Simulation summary

DFT (PBEsol) predicts that rutile PbO2 has a formation energy of -0.87 eV per atom. Experimentally, it has a formation enthalpy of -276.65 kJ/mol, or -0.95576 eV/atom (298 K).
DFT (PBEsol) predicts that cubic Laves phase ScIr2 has a formation energy of -0.73 eV per atom. Experimentally, it has a formation enthalpy of -198.9 kJ/mol, or -0.6872 eV/atom (powder, direct synthesis calorimetry).
vdW-DF2 predicts that SmRh2 (Fd-3m) has a formation energy of -0.75 eV per atom. In the lab, SmRh2 (Fd-3m) shows a formation enthalpy of -197 kJ/mol (by direct synthesis calorimetry).
BEEF-vdW gives defect chalcopyrite ZnGa2Se4 (I-4) a formation energy of -0.65 eV per atom.
DFT (PBE) predicts that rock-salt KCl has a formation energy of -2.00 eV per atom. Experiment gives it a formation enthalpy of -105 kcal/mol (293 K).
MS2 gives rhombohedral CsGeBr3 (R3m) a formation energy of -1.15 eV per atom.
r2SCAN+D3 gives rock-salt TiC (Fm-3m) a formation energy of -1.01 eV per atom. Measurements on it find a formation enthalpy of -183.7 kJ/mol, or -0.952 eV/atom (298 K, composition close to stoichiometric).
LAK gives D022 VPt3 (I4/mmm) a formation energy of -0.46 eV per atom. As measured, it has a formation enthalpy of -110 kJ/mol, or -0.284 eV/atom (direct synthesis calorimetry at 1473 K).
DFT (r2SCAN) predicts that rhodochrosite (MnCO3) has a formation energy of -1.74 eV per atom. As measured, it has a formation enthalpy of -889.3 kJ/mol (rhodochrosite, 298 K).
BEEF-vdW gives CsB3O5 (P212121) a formation energy of -2.42 eV per atom.
AM05 predicts that Ni3Sn4 (C2/m) has a formation energy of -0.29 eV per atom. Experimentally, it has a formation enthalpy of -168 kJ/mol (solution calorimetry in liquid tin).
DFT (PBEsol) predicts that hP12-WB2 (P63/mmc) has a formation energy of -0.38 eV per atom.